{"formula": "GaInPSb", "sg": "R3m, rhombohedral", "xc": "DFT (LDA)", "near-Fermi-level density of states (DOS, window half-width ≈ 0.2 eV) [states/eV per atom]": 0.136}
{"formula": "Zn6S5Te", "sg": "Cm, monoclinic", "case": "-1% [100] uniaxial strain", "xc": "PET-OMAD-S (machine-learned potential)", "V/N [Å^3/atom]": 20.5}
{"formula": "L12 FePd3", "case": "ε_biax = +2.4% in the (001) plane", "lab value": "unstrained FePd3 (Cu3Au (L1_2) type, ordered, Pm-3m): ordered moment = 3 μB (for Fe, extrapolated to 0 K, neutron diffraction and magnetization)", "xc": "DFT-r2SCAN", "near-Fermi-level density of states (DOS, window half-width ≈ 0.2 eV) [states/eV per atom]": 0.657, "mean carrier speed at the Fermi energy [10⁵ m/s]": 3.767, "spin polarization ratio near the Fermi energy [%]": -48.33, "largest local spin magnetic moment μ_spin [Bohr magnetons]": 3.537}
{"formula": "1T-vanadium(IV) telluride", "xc": "PBE+D3(BJ)", "remark": "without LO-TO splitting", "highest optical phonon frequency at Γ [cm⁻¹]": 291}
{"formula": "TeI", "case": "sheet, -0.75% biaxial strain in its plane", "xc": "PBE+D3", "E_vac − E_VBM [eV]": 5.03}
{"formula": "Ga4Al2N5Sb", "sg": "P3m1", "xc": "DFT-PBEsol", "remark": "doubtful: it includes the strain energy of another functional's geometry", "formation energy per atom [eV/atom]": -0.65}
{"formula": "ZnCd3Se4", "sg": "Pm, monoclinic", "xc": "PET-MAD-S 1.6 (machine-learned potential)", "formation energy per atom [eV/atom]": -0.78}
{"formula": "indium(II) sulfide", "case": "free-standing 2D crystal, uniaxially strained in-plane by +1.6%, normal to a shortest lattice vector, remaining dimensions unchanged", "xc": "DFT-PBE", "average nearest-neighbor distance ⟨dNN⟩ [Å]": 2.552, "height difference Δz between the highest and lowest atoms [Å]": 5.146, "shortest S–X distance (X in the first shell) [Å]": 2.552, "first-shell S bond distance (max.) [Å]": 2.560}
{"formula": "Au7Pd", "sg": "Cmmm, orthorhombic", "case": "-3% [100] uniaxial strain", "xc": "WC", "remark": "doubtful", "strain energy [meV/atom]": 2.624}
{"formula": "beta-NaS", "sg": "P63/mmc", "lab value": "NaS (R-3m): volume = 26.23 Å³/atom (diffraction)", "xc": "DFT-PBEsol", "V/N [Å^3/atom]": 21.7}
{"formula": "FeCaOS", "sg": "Cmc21, orthorhombic", "case": "P = 8 GPa", "lab value": "FeCaOS (polar hexagonal layered, CaZnOS type, P63mc) at ambient pressure: band gap = 1.43 eV (powder, diffuse reflectance UV-visible spectroscopy)", "xc": "PBE0", "theoretical Eg [eV]": 2.86}
{"formula": "TlPbI3", "sg": "Pm-3m", "xc": "DFT-PBE", "remark": "doubtful", "average electronic part of the relative permittivity": 5.992, "static refractive index n(0) averaged over directions": 2.448}
{"formula": "SnSiGe2", "sg": "P-4m2", "case": "+2.4% uniaxial strain along [001]", "xc": "DFT-PBEsol", "lowest optical phonon frequency at Γ (imaginary shown as negative) [cm⁻¹]": 44.01}
{"formula": "GaZnY6C2", "sg": "Fm-3m, cubic", "xc": "DFT-PBEsol", "remark": "doubtful: differences from other cells or methods may come from unequal k-meshes, smearings or other settings", "arithmetic mean of the Voigt and Reuss shear moduli [GPa]": 50.22, "Hill-averaged Young's modulus [GPa]": 124.3, "C11 [GPa]": 153.4, "C12 [GPa]": 41.50, "C44 [GPa]": 46.71}
{"formula": "Ni2NF", "sg": "P-4m2, tetragonal", "xc": "revTPSS", "remark": "doubtful: it includes the strain energy of another functional's geometry", "formation energy per atom [eV/atom]": -0.26}
{"formula": "GaS", "case": "sheet, -0.75% uniaxial strain in its plane, at right angles to a shortest lattice vector", "xc": "PET-OMAD-S+D3(BJ) (machine-learned potential)", "strain energy [meV/atom]": 0.428, "uniaxial stress (tension positive) [N/m]": -0.644}